DFT results

* SrPdCl4 in I4/mcm: HSEsol θD from elastic constants 233.5 K
* cubic NiSi₂ in No. 225, ε_biax = +0.75% in the (110) plane: LDA frequency of the lowest Γ-point optical mode (negative values denote imaginary frequencies) 308.2 cm⁻¹
* YAgSe2 in P2/m: PBEsol enthalpy of formation -1.20 eV atom⁻¹
* L12 Fe₃Ge, ε_biax = -0.8% in the (001) plane: LDA N(E) within ~0.2 eV of EF 0.938 states/eV per atom, average Fermi velocity 2.096 10⁵ m/s, spin polarisation near the Fermi level -67.50 %, maximum site-projected spin moment 2.128 Bohr magnetons; vs measured: unstrained Fe3Ge (Pm-3m): ordered moment 2.2 μB (for Fe, magnetization and Mossbauer spectroscopy)
* hexagonal HfTe in No. 186: optB88-vdW V/N 28.3 Å3/atom
* monoclinic GeS₂ in No. 14, using the SiS₂ cell parameters: LDA (remark: without LO-TO splitting) highest phonon wavenumber at q = 0 (without LO–TO splitting) 428 cm⁻¹
* rhombohedral YCuSe₂ in No. 166: PET-MAD-S 1.6 (machine-learned potential) V/N 29.3 Å3/atom
* rhombohedral Ba₂CaV₂O₈ in No. 166: PBEsol enthalpy of formation -2.89 eV atom⁻¹
* orthorhombic TiNb₂WN₄ in No. 25: r²SCAN V/N 10.2 Å3/atom
* Mg2CdZnO4 in R3m: MACE-MPA-0 (machine-learned potential) modulus of rigidity (Hill average) 68.48 GPa, Hill Young's modulus EH 178.2 GPa, elastic modulus C11 248.7 GPa, elastic modulus C12 100.6 GPa, elastic modulus C13 91.87 GPa, elastic modulus C33 280.1 GPa
* Ba2Sn3O8 in C2/m: HISS bulk modulus B0 116 GPa
* tetragonal RbCuSe in No. 139: r²SCAN crystal density 3.449 g/cm³, average nearest-neighbor distance ⟨dNN⟩ 2.645 Å, lattice constant a 11.31 Å, unit cell dimension c 6.861 Å, avg. NN distance at the Se site (2 neighbors) 2.257 Å